Relaxed structures from a DFT study of B on Ta's site in SrBi2Ta2O9 (Cmc21)

They can include metastable forms and reference structures, such as a clean host or a free molecule. Learned potentials proposed many of the starting structures, and made any amorphous part.

A periodic cell (BBi16O72Sr8Ta15, charge +2), relaxed in HSE06 with forces of up to 0.17 eV/Å left:
112
Lattice="0 0 -11.1166 0 11.1055 -5.5583 12.5713 -2.7764 0" pbc="T T T"
O 10.514 8.324 -15.472
O 1.68 8.329 -15.437
O 6.291 8.454 -15.105
O 8.632 4.343 -14.166
O 3.938 7.326 -14.151
O 0.019 6.706 -14.082
Ta 10.479 4.09 -14.016
Sr 12.39 6.729 -14.004
Ta 2.088 7.002 -14.028
Bi 5.058 4.04 -13.502
Bi 5.019 9.56 -13.458
Bi 7.522 6.82 -13.428
O 10.583 2.648 -12.697
O 2.139 5.512 -12.713
O 10.481 8.227 -12.732
O 1.746 2.754 -12.618
O 10.797 5.435 -12.639
O 1.691 8.268 -12.645
O 6.278 2.661 -12.37
O 6.301 5.436 -12.339
O 6.279 8.225 -12.339
O 3.915 9.382 -11.404
O 8.702 0.997 -11.303
O 3.957 3.746 -11.33
Ta 2.156 4.264 -11.257
O 8.627 6.573 -11.325
O 12.555 7.145 -11.349
Ta 2.067 9.732 -11.265
Ta 10.515 1.314 -11.223
Sr 12.566 4.15 -11.214
O 0.132 4.322 -11.176
Ta 10.472 6.927 -11.219
Sr 0.123 1.382 -11.12
Bi 5.124 1.574 -10.927
Bi 7.494 -1.214 -10.731
Bi 7.514 4.381 -10.683
Bi 5.009 7.173 -10.649
O 2.241 5.702 -9.958
O 10.572 2.769 -9.909
O 10.879 5.553 -9.873
O 10.485 8.345 -9.919
O 1.714 8.418 -9.895
O 10.936 -0.062 -9.848
O 2.054 -0.015 -9.732
O 6.283 0.147 -9.574
O 6.227 2.848 -9.57
O 1.753 2.962 -9.616
O 6.262 8.516 -9.566
O 6.273 5.679 -9.537
O 8.649 4.482 -8.562
O 3.96 7.454 -8.558
Ta 10.412 -1.421 -8.47
O 8.63 -1.105 -8.545
B 1.512 0.397 -8.501
O 0.227 0.893 -8.507
Sr 12.487 1.462 -8.473
O 2.471 2.529 -8.469
Ta 10.477 4.173 -8.463
O 0.078 6.742 -8.53
Ta 2.094 7.007 -8.451
Sr 0.005 9.737 -8.46
Bi 7.447 1.286 -8.008
Bi 5.066 4.133 -7.91
Bi 7.565 6.816 -7.865
Bi 5.001 9.512 -7.942
O 1.699 2.913 -7.351
O 2.047 -0.079 -7.316
O 10.497 8.257 -7.176
O 10.924 -0.101 -7.122
O 10.558 2.717 -7.148
O 10.896 5.504 -7.105
O 2.204 5.617 -7.125
O 1.716 8.37 -7.079
O 6.186 2.629 -6.869
O 6.307 -0.109 -6.8
O 6.289 5.475 -6.791
O 6.304 8.278 -6.773
O 3.942 3.763 -5.861
O 8.687 1.007 -5.755
Sr 0.111 1.371 -5.802
O 0.11 4.325 -5.844
O 8.642 6.599 -5.833
Ta 10.505 1.316 -5.703
Sr 12.561 4.134 -5.696
Ta 2.12 4.222 -5.681
Ta 10.505 6.921 -5.701
O 12.565 7.161 -5.713
O 3.923 9.372 -5.747
Ta 2.087 9.723 -5.654
Bi 7.539 -1.149 -5.189
Bi 4.998 1.606 -5.116
Bi 7.565 4.359 -5.074
Bi 5.025 7.154 -5.091
O 2.093 0.063 -4.413
O 10.604 2.724 -4.369
O 1.76 2.798 -4.363
O 2.126 5.588 -4.366
O 10.964 -0.016 -4.348
O 10.802 5.502 -4.341
O 6.344 0.17 -4.005
O 6.255 2.932 -4.023
O 6.304 5.681 -3.972
O 8.714 -0.923 -2.974
O 0.041 1.153 -2.973
O 3.944 1.738 -3.007
Ta 10.545 -1.373 -2.902
Ta 2.093 1.431 -2.888
Sr 0.035 4.163 -2.908
Bi 7.597 1.162 -2.427
O 10.973 -0.06 -1.501
O 2.098 0.009 -1.514
O 6.301 -0.036 -1.194

A periodic cell (BBi16O72Sr8Ta15, charge +1, net moment 1 μB), relaxed in HSE06 with forces of up to 0.26 eV/Å left:
112
Lattice="0 0 -11.1166 0 11.1055 -5.5583 12.5713 -2.7764 0" pbc="T T T"
O 10.547 8.372 -15.509
O 1.674 8.372 -15.414
O 6.292 8.497 -15.083
O 8.642 4.46 -14.198
O 12.566 3.948 -14.109
O 3.936 7.373 -14.117
Ta 10.486 4.12 -14.02
Sr 12.45 6.788 -13.978
Ta 2.093 6.991 -13.974
Bi 5.022 4.048 -13.461
Bi 5.03 9.546 -13.451
Bi 7.535 6.805 -13.439
O 2.111 5.468 -12.859
O 10.437 2.654 -12.769
O 10.48 8.232 -12.742
O 10.811 5.45 -12.636
O 1.668 8.218 -12.584
O 6.277 2.645 -12.37
O 6.321 5.424 -12.345
O 6.274 8.216 -12.328
O 3.982 3.811 -11.439
O 0.001 4.486 -11.38
O 3.907 9.352 -11.377
O 8.715 0.953 -11.349
O 8.624 6.549 -11.302
O 12.531 7.126 -11.28
Ta 2.064 9.731 -11.26
Ta 10.557 1.36 -11.23
Ta 2.128 4.187 -11.234
Ta 10.473 6.929 -11.209
Sr 0 6.953 -11.18
Sr 0.144 1.4 -11.141
Bi 5.109 1.591 -10.893
Bi 7.556 -1.166 -10.7
Bi 7.54 4.407 -10.662
Bi 5.002 7.177 -10.647
O 1.667 2.965 -9.979
O 2.161 5.726 -10.028
O 10.457 8.386 -9.958
O 10.993 -0.001 -9.854
O 10.511 2.81 -9.942
O 10.861 5.571 -9.851
O 1.71 8.422 -9.844
O 2.047 0.03 -9.719
O 6.327 0.185 -9.577
O 6.21 2.895 -9.57
O 6.261 8.509 -9.55
O 6.279 5.693 -9.525
O 8.706 -1.047 -8.576
O 3.953 7.392 -8.561
Ta 10.497 -1.401 -8.471
B 1.571 0.575 -8.451
O 0.192 0.943 -8.475
Sr 0.079 4.168 -8.482
Ta 10.484 4.168 -8.451
O 8.651 4.507 -8.542
O 0.051 6.716 -8.517
Ta 2.092 6.992 -8.457
Sr 0.021 9.723 -8.423
Bi 7.489 1.282 -7.956
O 2.476 1.894 -8
Bi 5.069 4.135 -7.9
Bi 7.558 6.825 -7.878
Bi 5.007 9.54 -7.904
O 1.945 -0.24 -7.31
O 2.181 5.441 -7.259
O 10.542 2.693 -7.184
O 10.492 8.248 -7.209
O 10.97 -0.087 -7.111
O 1.769 2.564 -7.146
O 10.897 5.498 -7.084
O 1.75 8.3 -7.039
O 6.196 2.636 -6.863
O 6.331 -0.115 -6.792
O 6.283 5.485 -6.794
O 6.286 8.265 -6.767
O 0.134 4.344 -5.868
O 8.706 1.007 -5.79
O 3.956 3.797 -5.828
O 8.653 6.622 -5.825
O 0.016 9.955 -5.754
Sr 0.013 1.332 -5.678
Ta 10.522 1.338 -5.713
Sr 12.566 4.163 -5.676
Ta 10.506 6.933 -5.695
O 3.921 9.41 -5.739
Ta 2.139 4.258 -5.631
Ta 2.08 9.75 -5.592
Bi 7.551 -1.159 -5.143
Bi 5.031 1.617 -5.095
Bi 7.572 4.379 -5.077
Bi 5.034 7.193 -5.08
O 2.101 0.088 -4.442
O 1.752 2.83 -4.36
O 10.588 2.781 -4.42
O 2.164 5.682 -4.447
O 10.949 0.021 -4.334
O 10.831 5.56 -4.339
O 6.338 0.162 -3.986
O 6.294 2.938 -4.025
O 6.331 5.74 -3.998
O 8.694 -0.939 -2.986
O 0.027 1.13 -3.018
O 3.942 1.752 -3.007
Ta 10.537 -1.365 -2.888
Ta 2.091 1.425 -2.893
Sr 0.02 4.188 -2.876
Bi 7.625 1.182 -2.388
O 1.702 2.769 -1.588
O 10.959 -0.072 -1.515
O 2.099 0.001 -1.541
O 6.296 -0.043 -1.19

A periodic cell (BBi16O72Sr8Ta15), relaxed in HSE06 with forces of up to 0.38 eV/Å left:
112
Lattice="0 0 -11.1166 0 11.1055 -5.5583 12.5713 -2.7764 0" pbc="T T T"
O 10.561 8.381 -15.524
O 1.671 8.378 -15.414
O 6.282 8.497 -15.095
O 8.644 4.511 -14.197
O 12.554 3.931 -14.114
O 3.933 7.362 -14.133
Ta 10.492 4.134 -14.022
Sr 12.49 6.83 -13.979
Ta 2.089 6.96 -14.016
Bi 5.016 4.014 -13.468
Bi 7.539 6.776 -13.45
Bi 5.032 9.537 -13.46
O 2.12 5.451 -12.879
O 10.388 2.655 -12.792
O 10.475 8.223 -12.758
O 10.83 5.451 -12.636
O 1.674 8.187 -12.594
O 6.261 2.615 -12.355
O 6.33 5.397 -12.357
O 6.262 8.196 -12.341
O 8.707 0.937 -11.36
O 12.541 1.745 -11.43
O 3.981 3.778 -11.421
O 3.913 9.332 -11.376
Ta 2.128 4.195 -11.25
O 8.627 6.516 -11.311
O 12.521 7.116 -11.269
Ta 2.061 9.719 -11.278
Ta 10.565 1.374 -11.24
Ta 10.481 6.93 -11.213
Sr 0.008 6.966 -11.178
Sr 0.14 1.399 -11.149
Bi 5.1 1.599 -10.867
Bi 7.573 -1.167 -10.69
Bi 7.545 4.412 -10.661
Bi 4.99 7.185 -10.656
O 10.487 2.831 -9.965
O 1.589 2.981 -10.05
O 2.155 5.719 -10.029
O 10.433 8.39 -9.972
O 10.993 0.015 -9.863
O 10.863 5.579 -9.844
O 1.688 8.411 -9.844
O 2.054 0.049 -9.686
O 6.344 0.188 -9.585
O 6.193 2.894 -9.558
O 6.254 8.507 -9.551
O 6.283 5.695 -9.531
O 8.728 -1.037 -8.595
O 3.955 7.392 -8.574
Ta 10.531 -1.398 -8.473
Sr 0.129 4.124 -8.473
Ta 10.495 4.161 -8.452
O 8.654 4.527 -8.542
O 0.039 6.706 -8.513
B 1.629 0.701 -8.381
O 0.187 0.987 -8.449
Ta 2.092 7.008 -8.446
Sr 0.037 9.722 -8.421
O 2.503 1.861 -7.98
Bi 7.513 1.258 -7.939
Bi 5.042 4.094 -7.899
Bi 7.544 6.803 -7.892
Bi 5.012 9.543 -7.901
O 1.891 -0.276 -7.282
O 10.508 2.68 -7.198
O 2.184 5.49 -7.228
O 10.493 8.236 -7.219
O 10.954 -0.09 -7.106
O 1.69 2.697 -7.121
O 10.908 5.491 -7.08
O 1.76 8.319 -7.045
O 6.195 2.618 -6.853
O 6.341 -0.128 -6.8
O 6.283 5.448 -6.806
O 6.272 8.239 -6.779
O 8.695 0.986 -5.799
O 3.956 3.774 -5.82
O 0.084 4.356 -5.843
O 8.658 6.599 -5.818
O 0.028 9.959 -5.75
Ta 10.526 1.345 -5.711
Sr 0.07 1.351 -5.716
Ta 2.12 4.178 -5.694
Sr 0.031 6.932 -5.681
Ta 10.513 6.927 -5.696
O 3.926 9.418 -5.718
Ta 2.088 9.797 -5.557
Bi 7.563 -1.166 -5.13
Bi 5.028 1.599 -5.103
Bi 7.567 4.378 -5.082
Bi 5.022 7.193 -5.092
O 2.119 5.651 -4.466
O 2.109 0.067 -4.426
O 10.547 2.797 -4.433
O 10.943 0.022 -4.334
O 1.74 2.829 -4.323
O 10.857 5.569 -4.338
O 6.344 0.156 -3.992
O 6.28 2.936 -4.021
O 6.324 5.737 -4.009
O 8.694 -0.948 -3
O 0.022 1.115 -3.024
O 3.947 1.756 -3.001
Ta 10.545 -1.372 -2.897
Ta 2.091 1.425 -2.897
Sr 0.033 4.185 -2.902
Bi 7.631 1.17 -2.359
O 1.688 2.768 -1.599
O 10.954 -0.077 -1.522
O 2.102 0.013 -1.52
O 6.303 -0.069 -1.193

A periodic cell (BBi16O72Sr8Ta15, charge -1, net moment 1 μB), relaxed in HSE06 with forces of up to 0.21 eV/Å left:
112
Lattice="0 0 -11.1166 0 11.1055 -5.5583 12.5713 -2.7764 0" pbc="T T T"
O 10.281 8.413 -15.589
O 6.265 8.465 -15.119
O 8.67 4.535 -14.197
O 3.924 7.341 -14.178
O 12.568 3.934 -14.109
Sr 0.139 9.859 -14.071
Ta 10.532 4.189 -14.029
Ta 2.075 6.997 -14.045
Bi 7.526 6.754 -13.485
Bi 5.003 3.98 -13.447
Bi 5.005 9.531 -13.433
O 10.455 2.689 -12.824
O 2.061 5.535 -12.834
O 10.252 8.211 -12.774
O 10.902 5.506 -12.662
O 1.733 8.407 -12.732
O 1.67 2.737 -12.64
O 6.332 5.378 -12.381
O 6.241 8.159 -12.353
O 6.22 2.604 -12.278
O 8.657 0.993 -11.397
O 12.548 1.685 -11.367
O 3.955 3.821 -11.446
O 3.92 9.366 -11.359
O 0.014 10.044 -11.449
O 8.662 6.442 -11.294
Sr 0.039 6.949 -11.258
Ta 10.487 6.923 -11.252
Ta 10.518 1.378 -11.235
Ta 2.103 4.17 -11.228
Ta 2.082 9.777 -11.24
Sr 0.194 1.401 -10.997
Bi 5.019 1.532 -10.795
Bi 7.532 4.379 -10.664
Bi 4.985 7.112 -10.666
Bi 7.558 -1.202 -10.648
O 10.42 2.893 -10.051
O 2.157 5.757 -10.101
O 2.049 -0.084 -10.009
O 10.48 8.409 -10.019
O 10.834 0.09 -9.858
O 1.736 2.996 -9.898
O 10.966 5.617 -9.888
O 1.665 8.451 -9.915
O 6.281 0.181 -9.59
O 6.268 5.685 -9.601
O 6.265 8.44 -9.58
O 6.112 2.895 -9.481
O 8.533 -0.912 -8.633
O 8.68 4.564 -8.626
O 0.01 6.601 -8.633
O 3.898 7.378 -8.604
O 12.307 -1.637 -8.524
Ta 10.524 4.155 -8.491
Ta 2.055 6.929 -8.488
Ta 10.446 -1.428 -8.447
Sr 0.093 3.985 -8.42
Sr 0 9.756 -8.433
Bi 7.572 1.107 -7.937
O 3.881 1.777 -7.93
Bi 7.526 6.702 -7.92
Bi 4.983 9.485 -7.884
Bi 4.997 3.751 -7.756
B 2.646 1.517 -7.369
O 2.142 5.417 -7.284
O 10.426 8.211 -7.273
O 10.487 2.683 -7.232
O 1.599 8.229 -7.159
O 10.763 -0.067 -7.06
O 2.279 0.223 -7.06
O 10.915 5.467 -7.122
O 1.843 2.565 -6.969
O 6.247 5.33 -6.857
O 6.329 -0.171 -6.769
O 6.254 8.158 -6.806
O 6.315 2.579 -6.668
O 0.068 4.338 -5.858
O 8.65 6.47 -5.886
O 3.961 3.86 -5.788
O 12.508 7.218 -5.805
O 3.925 9.274 -5.848
O 8.629 1.053 -5.735
Sr 0.003 1.413 -5.698
Ta 10.451 1.369 -5.694
Sr 12.544 4.137 -5.692
Ta 2.078 4.172 -5.662
Ta 10.485 6.942 -5.701
Ta 2.074 9.713 -5.683
Bi 7.568 -1.263 -5.084
Bi 5.101 1.498 -5.056
Bi 7.578 4.307 -5.074
Bi 5.014 7.142 -5.132
O 10.548 2.873 -4.469
O 2.098 5.643 -4.46
O 2.088 0.094 -4.386
O 1.626 8.304 -4.396
O 10.903 0.08 -4.311
O 1.736 2.867 -4.269
O 10.895 5.632 -4.328
O 6.339 0.085 -3.991
O 6.342 5.707 -4.036
O 6.31 2.874 -3.933
O 12.565 -1.62 -3.03
O 8.672 -0.98 -3.028
Ta 10.531 -1.374 -2.885
Ta 2.085 1.415 -2.876
O 3.931 1.744 -2.942
Sr 0.002 4.188 -2.858
Bi 7.569 1.173 -2.3
O 2.081 -0.09 -1.665
O 10.915 -0.081 -1.515
O 6.22 -0.077 -1.183

A periodic cell (BBi16O72Sr8Ta15, charge -2), relaxed in HSE06 with forces of up to 0.13 eV/Å left:
112
Lattice="0 0 -11.1166 0 11.1055 -5.5583 12.5713 -2.7764 0" pbc="T T T"
O 10.319 8.425 -15.599
O 6.272 8.466 -15.134
O 8.679 4.568 -14.162
O 3.918 7.343 -14.172
O 0.003 6.702 -14.1
Sr 0.151 9.871 -14.06
Ta 10.518 4.195 -14.031
Ta 2.073 6.987 -14.049
Bi 5.004 3.977 -13.484
Bi 7.542 6.723 -13.479
Bi 5.022 9.536 -13.466
O 10.455 2.676 -12.83
O 2.069 5.526 -12.833
O 10.25 8.192 -12.79
O 1.722 8.392 -12.718
O 1.656 2.73 -12.631
O 10.913 5.494 -12.646
O 6.323 5.379 -12.369
O 6.25 8.171 -12.359
O 6.209 2.597 -12.326
O 8.652 0.994 -11.393
O 12.55 1.68 -11.354
O 3.959 3.805 -11.443
O 3.914 9.365 -11.361
O -0.001 10.031 -11.425
O 8.663 6.443 -11.302
Sr 0.04 6.944 -11.257
Ta 10.487 6.922 -11.253
Ta 10.51 1.377 -11.239
Ta 2.11 4.164 -11.228
Ta 2.081 9.77 -11.244
Sr 0.189 1.404 -10.985
Bi 5.024 1.553 -10.798
Bi 7.566 -1.189 -10.658
Bi 7.519 4.359 -10.654
Bi 5.016 7.129 -10.685
O 10.416 2.9 -10.059
O 2.169 5.751 -10.097
O 2.036 -0.09 -10.007
O 10.472 8.419 -10.03
O 1.747 2.998 -9.893
O 10.953 5.618 -9.871
O 1.66 8.435 -9.901
O 10.834 0.1 -9.848
O 6.267 0.156 -9.591
O 6.287 5.693 -9.588
O 6.258 8.474 -9.59
O 6.164 2.843 -9.532
O 8.537 -0.916 -8.652
O 8.676 4.543 -8.605
O 0.012 6.589 -8.626
O 3.903 7.377 -8.595
O 12.306 -1.617 -8.505
Ta 10.526 4.149 -8.49
Ta 2.065 6.93 -8.489
Ta 10.432 -1.423 -8.444
Sr 0.095 3.973 -8.412
Sr 0.007 9.751 -8.436
Bi 7.508 1.176 -7.969
O 3.894 1.685 -7.872
Bi 7.533 6.695 -7.892
Bi 4.994 9.509 -7.904
Bi 4.886 3.818 -7.838
B 2.658 1.47 -7.363
O 2.149 5.407 -7.27
O 10.418 8.196 -7.284
O 10.486 2.668 -7.24
O 1.603 8.218 -7.15
O 10.918 5.454 -7.109
O 10.733 -0.086 -7.038
O 2.2 0.19 -7.042
O 1.853 2.551 -6.961
O 6.319 -0.144 -6.783
O 6.288 5.385 -6.778
O 6.253 8.177 -6.815
O 6.282 2.637 -6.729
O 0.052 4.32 -5.866
O 8.666 6.483 -5.853
O 12.516 7.223 -5.821
O 3.932 9.29 -5.847
O 8.616 1.076 -5.72
Sr 0.004 1.413 -5.708
Ta 10.442 1.372 -5.691
O 3.949 3.814 -5.713
Sr 12.554 4.12 -5.685
Ta 2.088 4.151 -5.661
Ta 10.506 6.944 -5.699
Ta 2.085 9.713 -5.685
Bi 7.537 4.341 -5.169
Bi 5.042 7.131 -5.151
Bi 7.554 -1.211 -5.106
Bi 5.079 1.56 -5.136
O 10.548 2.887 -4.474
O 2.084 5.636 -4.458
O 2.087 0.079 -4.373
O 1.625 8.307 -4.391
O 10.894 0.088 -4.297
O 1.692 2.858 -4.258
O 10.918 5.643 -4.314
O 6.329 0.121 -4.005
O 6.288 2.903 -3.979
O 6.341 5.708 -4.021
O 12.557 -1.63 -3.025
O 8.669 -0.977 -3.031
O 3.912 1.782 -2.962
Ta 10.524 -1.379 -2.889
Ta 2.077 1.416 -2.88
Sr 12.569 1.411 -2.854
Bi 7.548 1.184 -2.344
O 2.087 -0.092 -1.667
O 10.911 -0.097 -1.501
O 6.238 -0.078 -1.204

A periodic cell (BBi16O72Sr8Ta15, charge -1, net moment 1 μB), relaxed in HSE06 with forces of up to 0.42 eV/Å left:
112
Lattice="0 0 -11.1166 0 11.1055 -5.5583 12.5713 -2.7764 0" pbc="T T T"
O 10.313 8.422 -15.594
O 6.271 8.487 -15.119
O 8.679 4.562 -14.17
O 3.922 7.35 -14.166
O 0.002 6.697 -14.114
Sr 0.148 9.87 -14.05
Ta 10.532 4.188 -14.021
Ta 2.069 6.993 -14.038
Bi 5.014 4.015 -13.474
Bi 7.554 6.745 -13.458
Bi 5.028 9.509 -13.466
O 10.459 2.676 -12.826
O 2.065 5.513 -12.849
O 10.26 8.187 -12.783
O 1.707 8.365 -12.699
O 1.668 2.722 -12.638
O 10.908 5.489 -12.639
O 6.333 5.398 -12.354
O 6.254 8.179 -12.351
O 6.234 2.623 -12.34
O 3.967 3.821 -11.455
O 8.646 0.997 -11.396
O 12.548 1.666 -11.354
O 3.899 9.332 -11.354
O 0.004 10.023 -11.41
O 8.657 6.456 -11.282
Ta 10.508 1.374 -11.23
Ta 2.112 4.165 -11.229
Sr 0.022 6.924 -11.241
Ta 10.489 6.919 -11.242
Ta 2.067 9.723 -11.199
Sr 0.187 1.408 -10.986
Bi 5.052 1.58 -10.843
Bi 7.546 4.367 -10.65
Bi 5.007 7.133 -10.662
Bi 7.578 -1.162 -10.646
O 10.416 2.899 -10.054
O 2.164 5.755 -10.107
O 2.042 -0.086 -10.021
O 10.478 8.418 -10.024
O 1.752 2.998 -9.896
O 10.952 5.614 -9.864
O 1.646 8.422 -9.874
O 10.823 0.098 -9.843
O 6.27 0.19 -9.598
O 6.269 8.468 -9.583
O 6.177 2.877 -9.538
O 6.267 5.655 -9.533
O 8.534 -0.92 -8.643
O 8.677 4.555 -8.598
O 0.012 6.58 -8.616
O 3.904 7.353 -8.591
O 12.304 -1.615 -8.507
Ta 10.523 4.146 -8.479
Ta 2.06 6.906 -8.473
Ta 10.431 -1.424 -8.434
Sr 0.086 3.97 -8.411
Sr 12.566 6.973 -8.417
Bi 7.509 1.188 -7.97
O 3.691 1.647 -8.023
Bi 5.066 4.029 -7.864
Bi 7.589 6.76 -7.894
Bi 5.008 9.516 -7.896
B 2.497 1.391 -7.4
O 2.152 5.377 -7.283
O 10.407 8.192 -7.283
O 10.481 2.664 -7.235
O 2.167 0.114 -7.1
O 10.919 5.449 -7.103
O 1.609 8.2 -7.138
O 10.727 -0.089 -7.027
O 1.826 2.512 -6.99
O 6.296 -0.119 -6.795
O 6.257 2.645 -6.775
O 6.315 5.409 -6.804
O 6.279 8.186 -6.809
O 0.062 4.311 -5.863
O 8.66 6.489 -5.873
O 3.955 3.822 -5.757
O 12.514 7.223 -5.821
O 3.941 9.283 -5.838
Sr 12.534 -1.365 -5.663
O 8.609 1.084 -5.707
Ta 10.436 1.373 -5.687
Sr 12.548 4.117 -5.678
Ta 10.512 6.946 -5.689
Ta 2.092 9.708 -5.687
Ta 2.104 4.168 -5.649
Bi 7.543 -1.188 -5.114
Bi 5.079 1.605 -5.119
Bi 7.598 4.355 -5.105
Bi 5.046 7.16 -5.133
O 10.543 2.888 -4.471
O 2.102 5.638 -4.466
O 2.101 0.086 -4.404
O 1.628 8.311 -4.382
O 10.886 0.088 -4.289
O 1.707 2.846 -4.279
O 10.908 5.643 -4.311
O 6.312 0.132 -4.004
O 6.304 2.919 -3.981
O 6.367 5.728 -4.021
O 12.559 -1.63 -3.024
O 8.659 -0.984 -3.032
O 3.92 1.792 -2.97
Ta 10.516 -1.377 -2.88
Ta 2.085 1.413 -2.881
Sr 12.569 1.399 -2.852
Bi 7.562 1.189 -2.358
O 2.101 -0.111 -1.688
O 10.903 -0.101 -1.495
O 6.231 -0.052 -1.21

A periodic cell (BBi16O72Sr8Ta15, charge +4), relaxed in HSE06 with forces of up to 0.26 eV/Å left:
112
Lattice="0 0 -11.1166 0 11.1055 -5.5583 12.5713 -2.7764 0" pbc="T T T"
O 10.469 8.343 -15.489
O 1.657 8.354 -15.475
O 6.336 8.287 -15.03
O 8.63 4.363 -14.12
O 0.111 6.687 -14.107
O 3.951 7.736 -14.127
Ta 10.469 4.119 -14.034
Sr 12.395 6.809 -14.043
Ta 2.051 7.065 -14.041
Bi 5.063 4.03 -13.593
Bi 7.616 6.65 -13.404
Bi 5.245 9.372 -13.449
O 10.624 2.691 -12.707
O 1.774 2.794 -12.658
O 10.848 5.472 -12.671
O 2.287 5.581 -12.721
O 1.643 8.316 -12.672
O 10.541 8.262 -12.73
O 6.207 2.628 -12.371
O 6.317 5.349 -12.326
O 6.384 8.131 -12.29
O 3.941 9.569 -11.834
O 8.672 1.067 -11.304
O 3.952 3.677 -11.264
Ta 2.155 4.319 -11.283
O 8.65 6.56 -11.348
Ta 2.039 9.806 -11.344
O 0.04 9.942 -11.291
Ta 10.48 1.348 -11.237
Sr 0.109 1.426 -11.166
Sr 12.567 4.187 -11.222
O 0.188 4.372 -11.216
Ta 10.471 6.95 -11.238
Bi 4.909 1.702 -10.943
Bi 7.373 -1.298 -10.673
Bi 7.46 4.225 -10.66
Bi 5.032 7.028 -10.529
O 2.301 5.718 -9.964
O 1.917 8.465 -9.959
O 10.923 -0.013 -9.878
O 10.582 2.802 -9.927
O 10.882 5.579 -9.892
O 10.467 8.364 -9.934
O 2.013 0.032 -9.761
O 6.182 2.725 -9.599
O 1.721 2.965 -9.637
O 6.257 5.587 -9.521
O 6.274 8.443 -9.516
O 5.879 -0.275 -9.307
O 0.143 0.98 -8.605
O 0.126 6.812 -8.609
Ta 10.441 -1.387 -8.486
O 8.647 -1.079 -8.51
B 1.457 0.525 -8.55
Sr 12.508 1.503 -8.498
O 2.375 2.441 -8.485
Ta 10.475 4.209 -8.488
O 8.639 4.483 -8.532
Ta 2.111 7.039 -8.461
O 4.028 7.38 -8.494
Sr 0.025 9.755 -8.491
Bi 7.472 1.161 -7.839
Bi 5.042 4.04 -7.824
Bi 7.588 6.742 -7.812
Bi 4.962 9.492 -7.827
O 1.898 0.011 -7.344
O 1.668 2.927 -7.347
O 10.647 2.771 -7.164
O 10.515 8.283 -7.182
O 10.944 -0.04 -7.138
O 10.903 5.538 -7.136
O 2.181 5.645 -7.128
O 1.731 8.412 -7.121
O 6.26 2.615 -6.782
O 6.291 -0.23 -6.713
O 6.255 5.448 -6.736
O 6.308 8.252 -6.656
O 8.678 1.131 -5.923
O 3.951 3.767 -5.876
Sr 0.105 1.422 -5.811
O 0.133 4.374 -5.78
O 8.648 6.575 -5.842
O 3.902 9.344 -5.775
Ta 10.521 1.361 -5.735
Sr 12.555 4.178 -5.741
Ta 2.14 4.274 -5.67
Ta 10.509 6.943 -5.709
O 12.56 7.176 -5.731
Ta 2.068 9.766 -5.66
Bi 7.527 4.255 -5.108
Bi 5.007 7.076 -5.101
Bi 7.559 -1.3 -5.024
Bi 4.988 1.472 -5.04
O 2.174 0.11 -4.471
O 10.884 0.019 -4.369
O 1.787 2.847 -4.358
O 10.592 2.764 -4.38
O 2.327 5.652 -4.362
O 10.828 5.516 -4.346
O 6.328 0.104 -3.954
O 6.256 2.869 -3.994
O 6.243 5.565 -3.959
O 8.682 -0.992 -2.958
O 0.044 1.187 -3.03
O 3.965 1.709 -3.01
Ta 10.538 -1.364 -2.91
Ta 2.09 1.46 -2.912
Sr 0.009 4.159 -2.928
Bi 7.548 1.143 -2.333
O 2.087 0.039 -1.535
O 10.948 -0.023 -1.528
O 6.272 -0.079 -1.106
